- AlGaN2 (R3m), 1 + 1 superlattice: r2SCAN meta-GGA bulk modulus K 205 GPa
- ZrNi2SiGe (I4mm), 1 + 1 superlattice: revTPSS (remark: doubtful: it includes the strain energy of another functional's geometry) heat of formation -0.79 eV per atom
- Co2 Fe1 Ir4 Mn1 (Pmmm), periodic 1/1 multilayer: DFT-LDA total magnetic moment per atom 0.51 μB per atom
- Au1 Cu1 Sn2 U2 (P-6m2), periodic 1/1 multilayer: rVV10 (remark: doubtful: it includes the strain energy of another functional's geometry) heat of formation -0.11 eV per atom
- Ca2 Ga7 Mg1 (P-4m2): PET-OMat-S (machine-learned potential) elastic modulus C44 15.98 GPa, highest Γ-point phonon frequency of the simulation cell 253.3 cm⁻¹, ν_H 0.317, v_L (polycrystal) 3.993 km/s, transverse wave speed c_T in a polycrystalline solid 2.067 km/s, Debye temperature from elastic constants 249.2 K
- HfFeIrGa (F-43m): HSE06 hybrid DFT heat of formation -0.58 eV per atom
- Co2AgSn (P4/mmm): DFT (PBEsol) atomic volume 13.9 A^3/atom
- C2 Ge6 Pb1 Si1 (Imm2), periodic 1/1 multilayer: rSCAN (remark: doubtful) average DOS within approximately ±0.4 eV of the Fermi level 0.231 states/eV per atom
- Ba2 Br2 C1 N1 P1 (Cm): GW (G0W0@HSE06) optical absorption threshold at 10 per micron 4.940 eV, reflectivity R(λ = 589 nm) 9.567 %, RI at 589 nm 1.896, k at 589 nm 0.000, RI at 193 nm 1.613, k at 193 nm 0.676
- wolframite-type GaNbO₄: r²SCANh computed bandgap energy 4.54 eV
- Pt1 W1 (Pmma): SevenNet-0 (machine-learned potential) atomic volume 15.6 A^3/atom
- Al1 Sb1 (P4₂/mnm): PET-OMAD-S (machine-learned potential) atomic volume 30.6 A^3/atom; vs lab value: Al1 Sb1 (F-43m): volume = 28.86 Å³/atom (diffraction)
- ordered GaTe₀.₅Se₀.₅, isolated sheet: DFT-LDA (remark: doubtful) IP 5.30 eV
- wurtzite ZnO (P63mc): rigid-ion Morse (force field) bulk modulus K 151 GPa; vs lab value: bulk modulus = 144 GPa (wurtzite, single crystal, average computed from measured stiffnesses)
- Co1 Fe2 Ir7 Ni2 (Cmmm), periodic 1/1 multilayer: HSEsol total magnetic moment per atom 0.99 μB per atom
- Ca1 Ge1 Ir1 Pt1 Si1 (Pmm2), periodic 1/1 multilayer: SevenNet-0 (machine-learned potential) bulk modulus K 127 GPa
- wurtzite CdS: DFT (PBEsol) bulk modulus K 62 GPa; vs lab value: bulk modulus = 62 GPa
- Au1 Hf2 In1 (I4/mmm): SOGGA heat of formation -0.37 eV per atom
- Hf1 In1 N2 (P4/nmm), periodic 4/4 multilayer: DFT (PBEsol) computed bandgap energy 0.00 eV
- Pd1 Pt1 Si1 (P4/nmm), periodic 1/1 multilayer: DFT (PBEsol) Debye temperature from elastic constants 317.7 K
- AgNi (Cmmm): PET-OMat-S (machine-learned potential) bulk modulus K 124 GPa
- C1 Ge1 Mn1 Zr1 (P-6m2): MS1 total magnetic moment per atom 0.33 μB per atom
- Ba1 Li2 O2 (I4₁/amd): r2SCAN meta-GGA electron effective mass m* 0.45 m0
- Cr3 Ge1 (P6₃/mmc): PET-OMat-S (machine-learned potential) heat of formation 0.04 eV per atom
- As2 Ge1 Hg2 P2 Sn1 (P-4), periodic 2/2 multilayer: DFT-LDA (remark: doubtful: it includes the strain energy of another functional's geometry) heat of formation 0.02 eV per atom
- Ga2 Ho1 (Fd-3m): DFT (PBEsol) largest local magnetic moment (spin contribution) 3.506 μ_B; vs lab value: Ga2 Ho1 (P6/mmm): ordered moment = 9.5 μB (for Ho, 4.2 K)
- Ag1 Ca1 Mg1 Sr1 (P-1), periodic 2/2 multilayer: DFT (PBEsol) computed bandgap energy 0.00 eV
- Ag1 Ti4 (I4/mmm): DFT (PBEsol) average DOS within approximately ±0.4 eV of the Fermi level 1.165 states/eV per atom
- RhAl2Cu2 (P4/m), 1 + 1 superlattice: DFT-LDA average DOS within approximately ±0.4 eV of the Fermi level 0.381 states/eV per atom
- Cd1 Hg1 P2 Ru4 (Amm2), periodic 1/1 multilayer: DFT-LDA average DOS within approximately ±0.4 eV of the Fermi level 0.690 states/eV per atom
- AlNbO4 (Fd-3m): DFT (PBEsol) electron effective mass m* 1.88 m0
- Al2 Ga1 Hf1 Ti1 W1 (Cm), periodic 1/1 multilayer: PET-OMat-S (machine-learned potential) heat of formation -0.29 eV per atom